First-principles data

CaTeO4 (Pbcn, #60), zinc on the calcium site (Zn_{Ca}), substituted fraction x = 1/8 by HSE06 → calculated width of the largest electronic gap close to EF 4.222 eV, calculated energy separation between the highest filled and lowest empty states 4.222 eV
PdSe6Cl2 (P21/c, #14), neutral palladium-site vacancy (V_{Pd}), 36-atom supercell by PBE0-1/3 → calculated width of the largest electronic gap close to EF 2.081 eV, calculated energy separation between the highest filled and lowest empty states 0.281 eV
HfSnGe2O8 (Pm), S substituting for O (site 6 of 8), 1 in 32 by HSE06 → calculated width of the largest electronic gap close to EF 2.579 eV, calculated energy separation between the highest filled and lowest empty states 2.579 eV
Mg2Cd5STe6 (Cm, #8) by MS1 → calculated width of the largest electronic gap close to EF 1.260 eV, calculated energy separation between the highest filled and lowest empty states 1.260 eV
rhombohedral LaGaO3 (R-3c), Be substituting for Ga, 1 in 6 by HSE06 → calculated width of the largest electronic gap close to EF 3.538 eV, calculated energy separation between the highest filled and lowest empty states 1.796 eV, net μ_spin per cell 1 μB, highest spin moment of any atom 0.429 μB [observed: undoped LaGaO3 (Pnma): band gap = 4.4 eV]
Ba2LaTaO6 (R-3, #148) by HSE06 → calculated width of the largest electronic gap close to EF 5.162 eV, calculated energy separation between the highest filled and lowest empty states 5.162 eV
3R-CuAlO2, selenium on the aluminum site (Se_{Al}), substituted fraction x = 1/7 by HISS → calculated width of the largest electronic gap close to EF 2.523 eV, calculated energy separation between the highest filled and lowest empty states 2.523 eV, net μ_spin per cell 1 μB, highest spin moment of any atom 0.372 μB
BaGe2 (Pnma, #62), strontium on the barium site (Sr_{Ba}) (9-fold site), substituted fraction x = 1/16 by DD-r2SCANH → calculated width of the largest electronic gap close to EF 1.167 eV, calculated energy separation between the highest filled and lowest empty states 1.167 eV [observed: undoped BaGe2 (orthorhombic, Pnma): band gap = 1.0 eV]
Gd2SiO5 (P21/c) by HISS → calculated width of the largest electronic gap close to EF 7.176 eV, calculated energy separation between the highest filled and lowest empty states 7.176 eV, highest spin moment of any atom 6.938 μB [observed: band gap = 5.95 eV]
rock-salt PbTe (Fm-3m), Ni substituting for Pb, 1 in 16 by r2SCANh → calculated width of the largest electronic gap close to EF 1.219 eV, calculated energy separation between the highest filled and lowest empty states 1.219 eV, net μ_spin per cell 2 μB, highest spin moment of any atom 1.478 μB [observed: undoped PbTe (Fm-3m): band gap = 0.31 eV (direct)]
half-Heusler TiFeTe, neutral antisite tellurium on the iron sublattice (Te_{Fe}), 48-atom supercell by PBEsol → calculated width of the largest electronic gap close to EF 0.229 eV, calculated energy separation between the highest filled and lowest empty states 0.229 eV
ordered In0.25Ga0.375Al0.375P (Pm, #6), cadmium on the indium site (Cd_{In}) (site 1 of 2), substituted fraction x = 1/4 by HSE06 → calculated width of the largest electronic gap close to EF 1.811 eV, calculated energy separation between the highest filled and lowest empty states 0.000 eV